formula, space group, case, method, volume [Å³ per atom], observed
strontium, #229, -, CHGNet 0.3.0 (machine-learned potential), 54, Sr (Fm-3m): volume = 56.32 Å³/atom (diffraction)
PbAs2S2Te2, #160, -, rev-vdW-DF2, 25, -
1T-hafnium diselenide, -, "(0001) biaxial strain, ε = +1.5%", LDA, 24, -
NaCl-type silver iodide, -, -, GGA-PBEsol, 27, AgI (P6mm): volume = 34.45 Å³/atom (diffraction)
SnSi5C6, P3m1, -, GFN1-xTB (tight binding), 12, -
Hg3SeTe2, #21, -, GGA-PBEsol, 33, -
zincblende indium arsenide, #216, -, GGA-PBEsol, 28, volume = 27.79 Å³/atom (diffraction)
LaPt2GeSi, Pmm2, -, GGA-PBEsol, 18, -
ilmenite-type MnGeO3, R-3, +2.4% biaxial strain in the (0001) plane, rigid-ion Morse (force field), 11, unstrained MnGeO3 (Pbca): volume = 12.20 Å³/atom (diffraction)
GaAl3N4, P3m1, +1.6% uniaxial strain along [0001], PET-OMAD-S+D3(BJ) (machine-learned potential), 11, -
rhodochrosite (manganese carbonate), -, -, r²SCAN, 10, "volume = 10.29 Å³/atom (295 K, diffraction)"
LuYOsZn, F-43m, -, GGA-PBE, 20, -
C2Si5, #74, -, GGA-PBE, 19, -
Cu2NiSn, F-43m, -, PET-OMat-S (machine-learned potential), 14, Cu2NiSn (Fm-3m): volume = 13.26 Å³/atom (diffraction)
silicon carbide, #44, "(001) biaxial strain, ε = -1.5%", GGA-PBEsol, 11, unstrained SiC (R3m): volume = 10.33 Å³/atom (diffraction)
vanadium, #229, -, MACE-MPA-0 (machine-learned potential), 13, "volume = 13.85 Å³/atom (300 K, diffraction)"
Al2AsSb, #115, ordered P-4m2 structure, SevenNet-0 (machine-learned potential), 27, -
Ca2WN2 (calcium tungsten nitride), #12, "(100) biaxial strain, ε = +1.5%", GGA-PBE, 17, -
WMoO4 (tungsten molybdenum oxide), #65, -, GGA-PBE, 11, -
Sn2GeSiO8, #35, -, GGA-PBE, 11, -
AgAl3, Pm-3m, -, LDA, 16, -
Cs2CuAlI6 (cesium copper aluminum iodide), #123, -, GGA-PBE, 39, -
Mg2Zn4S3Se3, P3m1, -, GGA-PBEsol, 22, -
Ti-W-Ir-Cu compound Ti3WIrCu5, #38, -, r²SCAN, 14, -
CdHgSTe, #156, "(0001) biaxial strain, ε = -1%", GGA-PBEsol, 29, -
SnGe3SSe3, #25, at 2 GPa, GGA-PBEsol, 22, -
In3GaP4 (indium gallium phosphide), #215, "(111) biaxial strain, ε = -2.4%", GGA-PBE, 24, -
ZrNb3C4, R-3m, -, r²SCAN, 12, -
V2AlC MAX phase, P63/mmc, -, LDA, 11, -
Cd2SSe, #156, -, GGA-PBEsol, 26, -
TaW2O8 (tantalum tungsten oxide), #38, +1.6% [010] uniaxial strain, GGA-PBEsol, 12, -
Ta4CoAl7, Imm2, -, GGA-PBE, 16, -